Simulation summary

* Y2S2Se [No. 71], under +6.75% shear between [010] and [100]: DFT (PBEsol) calculated minimum direct energy gap 2.015 eV
* L12 Pt3Ag [Pm-3m], +2% uniaxial strain along [110], other dimensions held: HSE06 hybrid DFT (remark: without LO-TO splitting) highest phonon wavenumber at q = 0 (without LO–TO splitting) 197 1/cm
* ZrTaAlC [P-3m1]: PET-MAD-S 1.6 (machine-learned potential) average volume per atom 15.7 Å^3/atom
* BeZn2Te3 [No. 156], at 0.5 gigapascals: DFT-LDA (remark: doubtful: the result may owe much to the strain of another method's geometry) calculated minimum direct energy gap 1.568 eV
* GaAl4N2As3 [I-4m2]: rVV10 formation enthalpy -0.51 eV per atom
* YAgO2 [No. 194]: WC calculated bandgap energy 2.47 eV
* zinc blende CdTe, +3% strain applied along the [001] axis: r2SCAN meta-GGA (remark: without LO-TO splitting) highest phonon wavenumber at q = 0 (without LO–TO splitting) 137 1/cm [experimental value: unstrained CdTe (F-43m): highest zone-centre phonon 141 cm⁻¹ (Raman scattering)]
* CaMgRh2N2 [P4/mmm]: r²SCAN+D3(BJ)-ATM (remark: doubtful: the cell and its end members may not have kept one structure) ΔE_mix vs. P4/mmm CaRhN and P4/mmm MgRhN 92.67 meV per atom